| Formula | Symmetry | System | measured | Method | Remark | Bulk modulus K [GPa] |
|---|---|---|---|---|---|---|
| tetragonal Mg2SnTe4 | I-42m | - | - | r²SCAN | - | 22 |
| tetragonal Hf2VPt | P4/mmm | - | - | PET-OMAD-S (machine-learned potential) | - | 154 |
| cubic Ag4SbBi | F-43m | - | - | r²SCAN | - | 81 |
| tetragonal Co2NiSn | P4/mmm | - | - | GAM | doubtful | 135 |
| rhombohedral AlGa3Sb2As2 | R3m | - | - | PBEsol | - | 59 |
| Ti2NiSi2 | P4/mbm | - | - | PBEsol | - | 172 |
| triclinic Bi2SO5 | P1 | - | - | PBEsol | - | 51 |
| rhombohedral PtHgF6 | R-3 | at the lattice parameters of NiHgF6 | - | r²SCAN | - | 84 |
| rhombohedral Mn2Ni3AlS8 | R-3m | - | - | PET-OMat-S (machine-learned potential) | - | 55 |
| tetragonal V7Pd9 | I4/mmm | - | - | MACE-MPA-0 (machine-learned potential) | - | 170 |
| triclinic AuCu4Ni2 | P-1 | - | - | PBEsol | - | 186 |
| monoclinic LaY4LuO9 | Cm | - | - | SevenNet-0 (machine-learned potential) | - | 132 |
| Ba2BiPO6 | Fm-3m | - | - | MACE-MPA-0 (machine-learned potential) | - | 130 |
| hexagonal VNi7 | P-6m2 | at the lattice parameters of HfNi7 | - | MACE-MPA-0 (machine-learned potential) | - | 139 |
| tetragonal CoRuNi4Zn2C2 | I4/mmm | - | - | PET-OMat-S (machine-learned potential) | - | 204 |
| hexagonal Pd3Al | P63/mmc | - | - | MACE-MPA-0 (machine-learned potential) | - | 154 |
| monoclinic NbIr2 | C2/m | - | - | MACE-MPA-0 (machine-learned potential) | - | 284 |
| hexagonal Mg2PtAl | P63/mmc | - | - | HSE06 | - | 96 |
| tetragonal ZrTiPt2Si2 | P-4m2 | - | - | PBEsol | - | 174 |
| monoclinic Cr3Rh7 | C2/m | - | - | SevenNet-0 (machine-learned potential) | not the ground state | 244 |
| tetragonal SrNiSn2Ge | I4mm | - | - | HISS | - | 73 |
| B20 CoSi | - | - | bulk modulus = 207 GPa | PBEsol | - | 241 |
| rhombohedral AgCl3 | R-3m | - | - | PET-OMat-S (machine-learned potential) | - | 24 |
| tetragonal Ba2SrAlO | P4/mmm | - | - | r²SCAN | - | 37 |
| hexagonal BaAu2Si | P63/mmc | at the lattice parameters of BaNi2Si | - | r²SCAN | - | 173 |
| cubic Ta3Hg | Pm-3n | - | - | PBEsol | - | 197 |
| monoclinic ordered ScSi0.25Ge0.75 | Cm | - | - | SevenNet-l3i5 (machine-learned potential) | - | 95 |
| BeCd5Te6 | P3m1 | - | - | PET-OMat-S (machine-learned potential) | - | 37 |
| tetragonal Au3Pd | I4/mmm | at the lattice parameters of Au3Cu | - | r²SCAN | - | 203 |
| Fe6Co5Ni | Immm | - | - | PBEsol | - | 217 |
| rhombohedral CaTiH4 | R-3m | - | - | HSE06 | - | 85 |
| CsScZnF6 | P312 | - | - | optB88-vdW | - | 45 |